L21 ScCu2Al
functional: r2SCAN meta-GGA
mass density: 5.659 g/cm3
mean nearest-neighbour (NN) spacing: 2.667 angstrom
unit cell dimension a: 6.159 angstrom
average distance from the Sc site to its 8 nearest neighbors: 2.667 angstrom
expt.: a = 6.199 Å

cubic ZrCoPtZn (F-43m, no. 216)
functional: MS-B86bl
net magnetic moment μ: 0.26 Bohr magnetons per atom